DFT results

Q: What does RPBE give for GePbC₂ (R3m, #160)?
A: The D(E) averaged from about 0.2 eV below to about 0.2 eV above E_F is 0.327 states/eV per atom and the average band velocity magnitude at E_F is 6.352 10⁵ m/s.

Q: What does r2SCAN give for HfNb2TiO8 (Cmm2)?
A: The maximum local spin moment is 0.464 μ_B.

Task: estimate the r2SCAN result for CaTiO₂S (P4/mmm, #123).
Answer: calculated VBM–CBM gap 1.2 eV

Task: estimate the r2SCAN result for SrCo₂Si₂O₈ (C2, #5).
Answer: maximum local spin moment 3.020 μ_B

Task: estimate the LDA result for TiPtTe₄ (P2/m, #10).
Answer: E_form -0.4 eV atom⁻¹

Task: estimate the LDA result for SbTaP₂I₂ (P6̄m2, #187).
Answer: cell volume per atom 26 Å³ per atom

Task: estimate the EAM (force field) result for Fe4Pt3Pd (Cmmm) (-0.5% biaxial strain in the (010) plane).
Answer: cell volume per atom 13 Å³ per atom

Task: estimate the PBE+D3(BJ) result for Ca₂Cu (Pnma, #62) (+3.6% uniaxial strain along [100]).
Answer: calculated VBM–CBM gap 0.0 eV

Q: What does SevenNet-0 (machine-learned potential) give for CuAlO₂ (R3m, #160)?
A: The E_form is -1.7 eV atom⁻¹.

Q: What does LDA give for Co₄C₂AsCl (P6̄m2, #187) (at 8 GPa)?
A: The calculated VBM–CBM gap is 0.0 eV.

Task: estimate the PBEsol result for LiZn4PBi2 (P4/mmm).
Answer: cell volume per atom 26 Å³ per atom

Q: What does LDA give for Sn₄PbGeSe₆ (C2/m, #12)?
A: The cell volume per atom is 25 Å³ per atom.

Task: estimate the PBEsol result for CoAg (Pm3̄m, #221).
Answer: E_form 0.6 eV atom⁻¹

Q: What does PBE give for Tl3SbS3 (R3m) (remark: without LO-TO splitting)?
A: The highest Γ-point phonon frequency is 309 cm^-1.
In experiments on it, the highest zone-centre phonon is 326 cm⁻¹ (powder, 77 K, infrared absorption).

Task: estimate the PBE result for ZrTi₅N₆ (C2/m, #12) (+1% biaxial strain in the (001) plane).
Answer: D(E) averaged from about 0.4 eV below to about 0.4 eV above E_F 0.440 states/eV per atom, strain-induced change in total energy 3.014 meV/atom and avg. in-plane stress (+ = tension) 4.840 GPa

Q: What does PBE give for TiSe2O6 (P21/c) (+3% biaxial strain in the (100) plane, other dimensions held)?
A: The calculated smallest valence-to-conduction band gap at the same k-point is 2.478 eV.

Task: estimate the PBEsol result for Cu₂InAlO₄ (C2/m, #12) (+1% uniaxial strain along [100], other dimensions held) (remark: doubtful).
Answer: directionally averaged hole effective mass (harmonic mean) 3.025 m₀ and tension-positive uniaxial stress 4.128 GPa

Q: What does PBEsol give for La₅AlO₉ (P3m1, #156)?
A: The calculated VBM–CBM gap is 2.4 eV.

Task: estimate the r2SCAN result for In₂Ga₃AlAs₆ (P1, #1) (-2.4% biaxial strain in the (001) plane).
Answer: a-axis lattice constant 3.996 Å, b-axis lattice constant 6.825 Å, unit-cell parameter c 10.59 Å, density ρ 5.359 g/cc, mean nearest-neighbour (NN) spacing 2.445 Å and distance from gallium to the closest atom in its first coordination shell 2.409 Å

Q: What does r2SCAN give for Nb₅P₆ (P6₃/mcm, #193)?
A: The E_form is -0.8 eV atom⁻¹.

Q: What does PBEsol give for half-Heusler TmNiSb?
A: The cell volume per atom is 20 Å³ per atom.
As measured, it has a volume of 20.26 Å³/atom (diffraction).

Q: What does PW91 give for Sc2InAl2N5 (C2/m)?
A: The m_e* is 0.48 m₀.

Q: What does GW (G0W0@PBE) give for KCuH₂O₂ (C2, #5)?
A: The calculated VBM–CBM gap is 4.6 eV.

Q: What does PBE give for Ba₃ZnP₂S (P4/mmm, #123) (at 1 GPa) (remark: without LO-TO splitting)?
A: The highest Γ-point phonon frequency is 412 cm^-1.